Cs9SrW5TcO24 (P1)
functional: hybrid DFT (HSE06)
average volume per atom: 25.4 Å³/atom

TiMn₃RuP₄ (C2/m, no. 12)
functional: r²SCAN+rVV10
average volume per atom: 14.3 Å³/atom

CdTi₂Se₄ (Fd3̄m, no. 227)
functional: DFT (r2SCAN)
average volume per atom: 23.8 Å³/atom

Ti₂Cr₂AlC₃ MAX phase
functional: DFT (r2SCAN)
average volume per atom: 11.0 Å³/atom

NbV₇O₈ (Cmm2, no. 35)
functional: hybrid DFT (HSE06)
average volume per atom: 10.0 Å³/atom

CuGa₂RhS₅ (Pm, no. 6)
functional: r²SCAN+rVV10
average volume per atom: 18.6 Å³/atom

NiTi₂NbN₅ (Cm, no. 8)
functional: DFT (r2SCAN)
average volume per atom: 10.6 Å³/atom

PmP₂O₆Br (P1̄, no. 2)
functional: r²SCAN+rVV10
average volume per atom: 14.1 Å³/atom

RuTl₃H₆ (R3̄m, no. 166)
functional: DFT (r2SCAN)
average volume per atom: 14.3 Å³/atom

Ag₅S₃ (P2₁/m, no. 11), no spin
functional: r²SCAN+rVV10
average volume per atom: 22.1 Å³/atom

TiNbMnNi (F-43m)
functional: DFT (r2SCAN)
average volume per atom: 13.8 Å³/atom

CoPb (Immm, no. 71)
functional: DFT (r2SCAN)
average volume per atom: 20.9 Å³/atom

Nb₃Mo₂C (P2₁/m, no. 11)
functional: DFT (r2SCAN)
average volume per atom: 15.1 Å³/atom

Bi₂O₃ (Cm, no. 8)
functional: r²SCAN+rVV10
average volume per atom: 18.3 Å³/atom
measured: Bi2O3 (P-421c): volume = 16.88 Å³/atom (diffraction)

Sc₆Co₈Ir₈Si₇ (Fm3̄m, no. 225)
functional: DFT (r2SCAN)
average volume per atom: 13.8 Å³/atom

AgHg₄SbTe₃ (P4̄3m, no. 215)
functional: r²SCAN+rVV10
average volume per atom: 31.7 Å³/atom

CaRu₂O₅ (Cmcm, no. 63)
functional: DFT (r2SCAN)
average volume per atom: 11.7 Å³/atom

PtSi₂O₆ (P1̄, no. 2)
functional: r²SCAN+rVV10
average volume per atom: 13.2 Å³/atom

Cs3SmSb2 (Pccm)
functional: r²SCAN+rVV10
average volume per atom: 50.8 Å³/atom

BaNdCo₂ (R3m, no. 160)
functional: DFT (r2SCAN)
average volume per atom: 28.6 Å³/atom

SrLaMnSbO₆ (Pc, no. 7)
functional: r²SCAN+U
average volume per atom: 13.3 Å³/atom

BeAlVO₄ (Pnma, no. 62)
functional: r²SCAN+U
average volume per atom: 8.8 Å³/atom

Sc₂NbO₅ (Pnnm, no. 58), no spin
functional: DFT (r2SCAN)
average volume per atom: 13.0 Å³/atom

CaAgCuCl₄ (P2₁, no. 4)
functional: DFT (r2SCAN)
average volume per atom: 24.1 Å³/atom

ZnInGeN₃ (Pna2₁, no. 33)
functional: DFT (r2SCAN)
average volume per atom: 12.7 Å³/atom

TiSi₃ (Cmcm, no. 63)
functional: DFT (r2SCAN)
average volume per atom: 14.6 Å³/atom

rutile-type FeO₂
functional: DFT (r2SCAN)
average volume per atom: 9.9 Å³/atom
measured: FeO2 (P1): volume = 14.21 Å³/atom (diffraction)

Cu₅CoSc₆O₁₃ (Amm2, no. 38)
functional: r²SCAN+U
average volume per atom: 12.4 Å³/atom

NiCrRhO₄ (Imma, no. 74)
functional: r²SCAN+U
average volume per atom: 10.6 Å³/atom

Er₂TiS₅ (I4/mmm, no. 139)
functional: r²SCAN+rVV10
average volume per atom: 18.9 Å³/atom

NiGe₆ (P3̄m1, no. 164)
functional: DFT (r2SCAN)
average volume per atom: 20.2 Å³/atom

CsScO2 (Cmce)
functional: hybrid DFT (HSE06)
average volume per atom: 22.6 Å³/atom